First-principles data

Calculations on Cd3SSe2 (P3m1) with WC yield a formation energy of -0.56 eV/atom.
With PET-MAD-S 1.6 (machine-learned potential), we obtain for Ir4PdAuZn6 (I4/mmm) (-1% uniaxial strain along [001]) a volume of 13.9 Å³/atom.
Calculations on La3PS2 (C2/m) with GGA-PBEsol yield a volume of 25.2 Å³/atom.
Calculations on SrGaAlTeSe3 (Aem2) with r2SCAN meta-GGA yield an electron effective mass of 0.33 m_e.
Calculations on B2Al3P3Sb2 (R3m) with r2SCAN meta-GGA yield a volume of 19.9 Å³/atom.
Calculations on Ti2RuCu (P4/mmm) with GAM yield a density of states within about 0.2 eV of the Fermi level of 1.017 states/eV per atom and a mean Fermi velocity of 2.811 10⁵ m/s.
Calculations on Nb3CrC4 (Pm-3m) (+1% biaxial strain in the (001) plane) with HSE06 hybrid DFT yield a volume of 10.9 Å³/atom.
Calculations on Lu2B2O4SeS (Cm) with DFT-LDA yield a calculated band gap of 2.39 eV.
With r2SCAN meta-GGA, we obtain for magnesium oxide (MgO) (+1.5% shear strain between [001] and [110]) (remark: without LO-TO splitting) a highest zone-center phonon of 399 cm-1. Measurements on unstrained MgO (rocksalt, Fm-3m) find a highest zone-centre phonon of 396 cm⁻¹ (single crystal, 300 K, infrared spectroscopic ellipsometry).
Calculations on NaLiSrBr4 (Cm) with r2SCAN+rVV10 yield a calculated smallest direct gap of 4.837 eV.
Calculations on CaMgRh2Ge2 (P-3m1) with DFT-LDA yield a volume of 17.3 Å³/atom.
With HSE06 hybrid DFT, we obtain for ordered MgTe0.5Se0.5 (P4/mmm) (remark: doubtful: it includes the strain energy of another functional's geometry) an energy of mixing from MgSe and MgTe in the Fm-3m structure of 55.56 meV/atom.